At the GGA-PBEsol level, TiW in Cmmm (+1.5% uniaxial strain along [010]) (remark: without LO-TO splitting) shows a top zone-centre optical mode of 239 1/cm.
According to GGA-PBEsol, kalsilite (KAlSiO4) in P63 (+2% biaxial strain in the (0001) plane, other dimensions held) (remark: without LO-TO splitting) has a top zone-centre optical mode of 1091 1/cm.
At the GGA-PBEsol level, HfZrO<sub>4</sub> in Pc (-0.5% biaxial strain in the (010) plane) (remark: without LO-TO splitting) shows a top zone-centre optical mode of 745 1/cm.
According to GGA-PBE, NbO in Pm-3m (-2% biaxial strain in the (001) plane) (remark: without LO-TO splitting) has a top zone-centre optical mode of 565 1/cm.
As measured, InN (F-43m) has a highest zone-centre phonon of 457 cm⁻¹ (film, Raman scattering). According to PBE+D3(BJ), wurtzite InN in P6<sub>3</sub>mc (remark: without LO-TO splitting) has a top zone-centre optical mode of 554 1/cm.
At the GGA-PBE level, MgAgP in Pnma (+3% biaxial strain in the (001) plane) (remark: without LO-TO splitting) shows a top zone-centre optical mode of 304 1/cm.
At the PET-OMat-S (machine-learned potential) level, NaLuS<sub>2</sub> in R-3m (+1.2% shear strain between [1-100] and [11-20]) (remark: without LO-TO splitting) shows a top zone-centre optical mode of 278 1/cm.
At the SevenNet-l3i5+D3(BJ) (machine-learned potential) level, CaHBr in P4/nmm (-1% biaxial strain in the (001) plane) (remark: without LO-TO splitting) shows a top zone-centre optical mode of 1179 1/cm.
At the r²SCAN level, ScYO<sub>3</sub> in Cm (remark: without LO-TO splitting) shows a top zone-centre optical mode of 667 1/cm.
According to GGA-PBE, NiWMoAl in F-43m (remark: without LO-TO splitting) has a top zone-centre optical mode of 293 1/cm.
At the GFN1-xTB (tight binding) level, GeSi<sub>4</sub>C<sub>5</sub> in R3m (remark: without LO-TO splitting) shows a top zone-centre optical mode of 768 1/cm.
According to r2SCAN+rVV10, 1T-TaSe2 in P-3m1 (-3% biaxial strain in the (0001) plane, other dimensions held) (remark: without LO-TO splitting) has a top zone-centre optical mode of 280 1/cm.
At the MACE-MPA-0 (machine-learned potential) level, HgZnAsBr in R3m (remark: without LO-TO splitting) shows a top zone-centre optical mode of 218 1/cm.
At the PET-OMat-S (machine-learned potential) level, HfZr<sub>2</sub>VO<sub>8</sub> in P-4m2 (remark: without LO-TO splitting) shows a top zone-centre optical mode of 663 1/cm.
At the SevenNet-l3i5 (machine-learned potential) level, TiMoN<sub>2</sub> in Pmm2 (remark: without LO-TO splitting) shows a top zone-centre optical mode of 571 1/cm.
At the DFT-LDA level, Sn<sub>2</sub>GeSe<sub>6</sub> in P-31m (+2.4% biaxial strain in the (0001) plane, other dimensions held) (remark: without LO-TO splitting) shows a top zone-centre optical mode of 250 1/cm.
At the MEAM (force field) level, hexagonal close-packed Ni (+1.6% uniaxial strain along [1-100], other dimensions held) (remark: without LO-TO splitting) shows a top zone-centre optical mode of 303 1/cm.
According to MACE-MPA-0 (machine-learned potential), Ti<sub>4</sub>VCN<sub>4</sub> in R3m (remark: without LO-TO splitting) has a top zone-centre optical mode of 594 1/cm.
According to SevenNet-l3i5 (machine-learned potential), KLaSn<sub>2</sub>O<sub>6</sub> in P4/mmm (remark: without LO-TO splitting) has a top zone-centre optical mode of 686 1/cm.
At the r²SCAN level, rutile WO<sub>2</sub> (remark: without LO-TO splitting) shows a top zone-centre optical mode of 720 1/cm.
At the MACE-MPA-0 (machine-learned potential) level, Ni<sub>2</sub>Cu<sub>3</sub>Al<sub>3</sub> in P-6m2 (remark: without LO-TO splitting) shows a top zone-centre optical mode of 361 1/cm.
According to GGA-PBE, a freestanding sheet of In<sub>2</sub>S<sub>3</sub> (remark: without LO-TO splitting) has a top zone-centre optical mode of 279 1/cm.
According to GGA-PBEsol, Li<sub>3</sub>Ag in Fm-3m (+2.4% biaxial strain in the (001) plane, other dimensions held) (remark: without LO-TO splitting) has a top zone-centre optical mode of 352 1/cm.
According to r²SCAN, InAlAsP in P3m1 (remark: without LO-TO splitting) has a top zone-centre optical mode of 413 1/cm.